At the DFT (PBEsol) level, monoclinic Sc2In2Al3N7 (Cm) (-2.25% biaxial strain in the (001) plane) shows a volume of 10.2 Å³/atom. According to DFT (r2SCAN), orthorhombic Pb3SnZr2O9 (Cmmm) (at 12 GPa) has a volume of 13.3 Å³/atom. According to DFT (PBE), perovskite-type LaRh3B (at 4 GPa) has a Poisson's ratio (Hill average) of 0.334, a longitudinal speed of sound in a polycrystal of 5.261 km/s, a transverse speed of sound in a polycrystal of 2.625 km/s and an elastic Debye temperature of 352.1 K. According to DFT (r2SCAN), NbVS5 (Pmn21) (remark: doubtful: it relaxed to a cell whose proportions differ from the given one's by over 8%) has a volume of 27.4 Å³/atom. At the PET-OMat-S (machine-learned potential) level, TaO2 (Fm-3m) (at 6 GPa) shows a volume of 10.3 Å³/atom. As measured, TaO2 (I41/a) at ambient pressure has a volume of 11.31 Å³/atom (diffraction). According to DFT (PBE), 4H-SiC (P63mc) (at 3 GPa) has a computed band gap of 2.41 eV. In the lab, SiC (4H, P63mc) at ambient pressure shows a band gap of 3.23 eV (300 K). According to DFT-LDA, α-germanium monoselenide (Pnma) (-4.5% uniaxial strain along [001], other dimensions held) has an energy relative to the unstrained cell of 8.579 meV/atom and a uniaxial stress, positive in tension of -2.850 GPa. At the DFT (PBEsol) level, cubic ordered Sn0.125Si0.375Ge0.5 (P-43m) (+2% biaxial strain in the (001) plane, other dimensions held) shows an energy relative to the unstrained cell of 8.834 meV/atom and a mean in-plane stress, positive in tension of 3.082 GPa. At the SevenNet-l3i5 (machine-learned potential) level, rutile hafnia (P42/mnm) shows an energy relative to the Pca21 structure of -5.66 meV/atom. At the DFT (PBE) level, hexagonal RbAlSiO4 (P63) (+1.5% uniaxial strain along [11-20]) shows a lattice constant c of 8.878 Å, a density of 3.064 g/cm³, a mean distance to the nearest neighbour of 1.863 Å, a shortest distance from O to its first shell of neighbours of 1.636 Å, a longest distance from O to its first shell of neighbours of 1.764 Å and a mean transverse strain of -0.256 %. In experiments on unstrained RbAlSiO4 (Pna21), the density is 3.14 g/cm³. According to PET-MAD-S 1.6 (machine-learned potential), rhombohedral Y4Ti3SnO14 (R-3m) has a volume of 12.0 Å³/atom. According to AM05, monoclinic PbCdSe2 (Cm) (remark: doubtful) has a mean electron mass of 0.68 m_e. At the DFT (PBEsol) level, tetragonal MnCo6Pt (P4/mmm) (-2% uniaxial strain along [110]) (remark: doubtful) shows a lattice constant a of 3.493 Å, a lattice constant c of 7.127 Å, a density of 11.53 g/cm³, a mean distance to the nearest neighbour of 2.443 Å, a shortest distance from Mn to its first shell of neighbours of 2.442 Å and a longest distance from Mn to its first shell of neighbours of 2.494 Å. At the DFT (PBEsol) level, tetragonal PTO (+3.6% biaxial strain in the (100) plane) shows a volume of 13.2 Å³/atom. Experimentally, unstrained PbTiO3 (P4mm) has a volume of 12.62 Å³/atom (298 K, diffraction). At the DFT-LDA level, trigonal PbSbAsO6 (P-31c) shows a computed band gap of 1.71 eV. According to DFT (PBEsol), β-germanium(IV) nitride (P63/m) (+1% biaxial strain in the (0001) plane) has a volume of 12.6 Å³/atom.